At the r2SCAN level, orthorhombic beryllium silicon nitride (space group Pna2<sub>1</sub>, orthorhombic) shows a mean atomic volume of 8 Å^3/atom. When BeSiN2 (Pna21) is measured, the volume is 8.36 Å³/atom (diffraction).
At the revTPSS level, pyrophanite (manganese metatitanate) (space group R-3, rhombohedral) shows a mean atomic volume of 11 Å^3/atom. In the lab, MnTiO3 (R-3) shows a volume of 10.89 Å³/atom (diffraction).
According to MS2, gahnite (zinc aluminate) has a mean atomic volume of 9 Å^3/atom. When it is measured, the volume is 9.44 Å³/atom (diffraction).
According to rev-vdW-DF2, B2 IrAl (space group Pm-3m) has a mean atomic volume of 14 Å^3/atom.